lead(II) titanate (space group No. 38) was studied in DFT-PBEsol, where its cell volume per atom equals 12.4 Å^3/atom. Measurements on PbTiO3 (P4mm) find a volume of 12.68 Å³/atom (298 K, diffraction).

A nanosheet of dibismuth tritelluride (2L, parallel, top-layer Te over bottom-layer Bi) was studied in DFT (LDA), where its ionisation energy equals 5.24 eV.

Within MACE-MPA-0 (machine-learned potential), Ba2TaSnO6 (space group No. 225) (periodic 1/1 multilayer) is found to have a bulk modulus B0 of 91 GPa.

Within DFT-PBE, Ga2AlInP4 (space group No. 16) (periodic 3/3 multilayer) is found to have a mass density of 3.797 g/cc, a mean nearest-neighbour (NN) spacing of 2.410 Å, an a of 5.611 Å, a b of 5.630 Å, a cell length c of 16.82 Å and an avg. distance from Al to its 4 NNs of 2.391 Å.

Within PBE+D3(BJ), a sheet of BiSbSe3 (two layers, parallel, Se over Sb) is found to have a computed Eg^dir of 0.505 eV.

Within PBE+D3(BJ), a sheet of Sb2Se2Te (two layers, parallel, Se over Se) is found to have a computed Eg^dir of 0.779 eV.

Within DFT-HSE06, a nanosheet of Bi2Te2Se (2L, parallel, top-layer Te over bottom-layer Se) is found to have an ionisation energy of 5.29 eV.

Within MACE-MPA-0 (machine-learned potential), Ti2AlN (space group P63/mmc) is found to have a cell volume per atom of 13.2 Å^3/atom.

Within LDA (VWN)+SOC, a nanosheet of germanium(IV) selenide (untwisted bilayer, Se over a subsurface Se site of the other layer) is found to have a DOS within ~0.2 eV of EF of 0.293 states/eV per atom.

Ti4CoNiCu2 (space group No. 99) (periodic 1/1 multilayer) was studied in BLYP, where its total magnetic moment per atom equals 0.12 μB/atom.

Within DFT (LDA), NbCr2RuCN (space group No. 6) (periodic 2/2 multilayer) (remark: doubtful: a missing or small moment may come from starting with too little spin, or none) is found to have a DOS within ~0.4 eV of EF of 0.704 states/eV per atom.

A nanosheet of indium(II) sulfide (untwisted bilayer, S facing a hollow of the other layer) was studied in PBE+D3(BJ), where its computed energy gap equals 1.41 eV.

Ru2SiP (space group No. 26) was studied in SevenNet-l3i5 (machine-learned potential), where its Voigt–Reuss–Hill shear modulus equals 62.18 GPa, its modulus of elasticity (Hill average) equals 159.2 GPa, its highest Γ-point phonon frequency of the simulation cell equals 402.2 cm⁻¹, its Poisson's ratio from the Hill-averaged bulk and shear moduli equals 0.280, its longitudinal wave speed cL in a polycrystal equals 5.082 km s⁻¹ and its shear sound speed (polycrystalline) equals 2.807 km s⁻¹.

Within DFT-PBEsol, Rb2Au6P2IBr (space group No. 156) (periodic 1/1 multilayer) is found to have a mass density of 7.565 g/cc, a mean nearest-neighbour (NN) spacing of 2.582 Å, an a of 5.869 Å, a cell length c of 11.93 Å and an avg. distance from Br to its 3 NNs of 2.687 Å.

Within r²SCAN+rVV10, YIrMg (space group No. 74) is found to have a DOS within ~0.4 eV of EF of 0.526 states/eV per atom.

Within revPBE, In3AlP4 (space group Cm) is found to have a directionally averaged hole effective mass (harmonic mean) of 0.192 m_e.

Within MACE-MPA-0 (machine-learned potential), Y2MnNiCo2 (space group Pmma) (1 + 1 superlattice) is found to have a cell volume per atom of 15.8 Å^3/atom.

Within rev-vdW-DF2, a sheet of MoSe2 (two layers, parallel, Se over Se) is found to have a bilayer binding energy of 0.228 J/m2.

Within DFT (LDA), a sheet of Ga2SeS (two layers, parallel, S over Ga) (remark: doubtful) is found to have an E_vac − E_CBM of 3.95 eV.

Within DFT-PBEsol, Zn2SeS (space group No. 156) (periodic 2/2 multilayer) is found to have a cell volume per atom of 20.8 Å^3/atom.

Within DFT-PBEsol, Li2TaNbO6 (space group No. 146) (periodic 1/1 multilayer) (remark: doubtful) is found to have a conduction-band effective mass of 1.34 m_e.

ZrTiSe2S2 (space group No. 164) (periodic 2/2 multilayer) was studied in rev-vdW-DF2, where its formation energy from the elements equals -1.43 eV/atom.

A nanosheet of In2SeS (untwisted bilayer, S facing a hollow of the other layer) was studied in PBE+D3(BJ), where its a equals 3.948 Å, its mean nearest-neighbour (NN) spacing equals 2.596 Å, its thickness t measured between outermost atomic centres equals 13.48 Å and its centre-to-centre interlayer spacing equals 8.200 Å.

Within DFT-PBEsol, BaSrZnMoO6 (space group No. 216) (periodic 1/1 multilayer) (remark: doubtful) is found to have a directionally averaged hole effective mass (harmonic mean) of 0.691 m_e.

HfZrPd2Sn2 (space group No. 115) (periodic 1/1 multilayer) was studied in DFT-PBEsol, where its mass density equals 9.592 g/cc, its mean nearest-neighbour (NN) spacing equals 2.722 Å, its a equals 4.450 Å, its cell length c equals 6.294 Å, its avg. distance from Zr to its 4 NNs equals 2.735 Å and its avg. distance from Hf to its 4 NNs equals 2.716 Å.

aluminium arsenide was studied in DFT (LDA), where its formation energy from the elements equals -0.50 eV/atom. In the lab, it shows a formation enthalpy of -27.8 kcal/mol (298 K).

Within GLLB-SC, ZnCdHg2S4 (space group No. 6) (periodic 1/1 multilayer) is found to have a conduction-band effective mass of 0.11 m_e.

Within HSE06@PBE, a nanosheet of Hf2N2IBr is found to have a computed Eg^dir of 3.204 eV.

MgZnTe2 (space group No. 115) was studied in DFT-PBEsol, where its mass density equals 4.676 g/cc, its mean nearest-neighbour (NN) spacing equals 2.680 Å, its a equals 4.401 Å, its cell length c equals 6.324 Å and its avg. distance from Zn to its 4 NNs equals 2.650 Å.

Within PET-MAD-S 1.6 (machine-learned potential), Y2ScInN4 (space group No. 166) (periodic 2/2 multilayer) is found to have a cell volume per atom of 13.3 Å^3/atom.

Within DFT (LDA), SnGeSi6 (space group P3m1) (3 + 3 superlattice) is found to have a DOS within ~0.4 eV of EF of 0.117 states/eV per atom.

A sheet of Sb2SeTe2 was studied in HSE06@PBE, where its computed energy gap equals 1.18 eV.